Simulation summary

## Li3As (space group Fm-3m)
PBE results
atomic volume: 14.4 A^3/atom
observed: Li3As (P63/mmc): volume = 16.27 Å³/atom (diffraction)

## Rb2FeO4 (space group Pnma)
r2SCAN+U results
formation energy: -1.40 eV per atom

## GdBrCl (space group R3m)
r2SCAN+rVV10 results
barrier height for layer gliding: 1.09 meV/Å^2
interlayer slip barrier (harder-to-shear interface if there are two): 1.09 meV/Å^2

## LiLuGe (space group P63mc)
r2SCAN results
formation energy: -0.73 eV per atom